Simulation summary

[GFN1-xTB (tight binding)] Al3P2As (Immm): shear modulus (Hill average) = 39.84 GPa, Young's modulus (Hill average) = 103.8 GPa, Poisson's ratio (Hill average) = 0.303, longitudinal speed of sound in a polycrystal = 6.293 km/s, transverse speed of sound in a polycrystal = 3.344 km/s, elastic Debye temperature = 433.4 K
[r2SCAN] hafnium niobium vanadium nitride (Hf₂NbVN₄) (Cm): lattice constant a = 10.29 Å, lattice constant b = 3.121 Å, lattice constant c = 5.527 Å, density = 10.61 g/cm³, mean distance to the nearest neighbour = 2.126 Å
[SevenNet-l3i5 (machine-learned potential)] Pb₄SbBr₅ (C2/m): bulk modulus = 9 GPa
[CHGNet 0.3.0 (machine-learned potential)] gadolinium molybdenum oxide (Gd₂Mo₂O₇) (C2/m): volume = 16.6 Å³/atom
[r2SCAN] anatase-type SnO2 (I41/amd): volume = 13.7 Å³/atom; vs expt.: SnO2 (P42/mnm): volume 11.91 Å³/atom (diffraction)
[PET-MAD-S 1.6+D3(BJ) (machine-learned potential)] KrF₃ (P2₁/c), at a pressure of 1.5 GPa (remark: without LO-TO splitting): top optical phonon = 608 cm-1
[HLE17] Bi2YS4I (C2/m) (remark: doubtful): hole mass (harmonic mean over directions) = 0.865 m_e
[PBEsol+D3(BJ)] CClN (I4mm), at a pressure of 1.5 GPa: mean electron mass = 1.06 m_e
[r2SCAN] Na₆CrFeSi₂C₂O₁₄ (Pm), +1.5% shear deformation between [010] and [100] (remark: not the ground state): net moment = 0.31 μB/atom
[optB88-vdW+U] C₄Cl₃CoO₄Sn (R3): calculated band gap = 3.11 eV
[LDA] LiIn₃P₂Te₂ (P4̄m2) (remark: without LO-TO splitting): top optical phonon = 378 cm-1
[HSE06] TaO₂ (tantalum dioxide) (I4₁/a), +1.5% shear deformation between [110] and [001] (remark: without LO-TO splitting): top optical phonon = 837 cm-1